We ran LDA on Sn₃SiC₄ in P4̄3m, No. 215 and found that its lattice parameter a is 4.822 angstrom.

When the (110) surface of TiNbRuAl2 in I4mm (4.3 Å film) is calculated with GGA-PBEsol, the calculated band gap E_g is 0.00 eV.

When TaVSi4 in F222 is calculated with GGA-PBEsol, the cell volume per atom is 13.5 A^3/atom.

When CdMg₃H₈ in Cmmm, No. 65 is calculated with GGA-PBEsol, the cell volume per atom is 10.4 A^3/atom.

When a neutral aluminum-on-platinum antisite defect (Al_Pt) in Al₂PtIr in P4/mmm, No. 123 (32-atom supercell, referenced to the pure elements) is calculated with GGA-PBE, the formation energy E_f is 1.94 eV.

We ran GGA-PBEsol on the (100) surface plane of VTiO₄ in Cmmm, No. 65 (slab thickness = 12.9 Å) and found that its DOS near E_F (about ±0.2 eV) is 0.294 states/eV per atom, its spin polarization near the Fermi level is 95.34 % and its highest spin moment of any atom is 0.687 μB.

We ran MACE-MPA-0 (machine-learned potential) on the (112̄0) surface plane of ScTe₂Sb₃Se in R3m, No. 160 (slab thickness = 10.4 Å) and found that its surface energy per unit area is 0.06 J m⁻².

Experimentally, CeO2 (fluorite, Fm-3m) has a band gap of 3.2 eV (single crystal, UV-visible absorption). When CeO₂ in I4₁/amd, No. 141 is calculated with HSE, the calculated band gap E_g is 3.54 eV.

Experimentally, bulk PbSe (rocksalt, Fm-3m) has a smallest direct gap of 0.29 eV (300 K, direct). When the (001) surface plane of B1 PbSe (slab thickness = 9.2 Å) is calculated with HSE, the calculated lowest direct bandgap is 1.188 eV.

When a neutral F vacancy (site 4 of 4) in CsAs4F13 in I-4 (36-atom cell, from the pure elements) is calculated with r2SCAN+D3(BJ) (remark: doubtful: it includes the strain energy of another functional's geometry), the formation energy E_f is 4.59 eV.

We ran MACE-MPA-0 (machine-learned potential) on Al substituting for Ga in wurtzite GaAs in P63mc (1 in 24) and found that its substitution energy is -0.29 eV.

We ran BLYP on an atomically thin sheet of ZrHfSe₄ and found that its CBM depth below vacuum is 4.83 eV.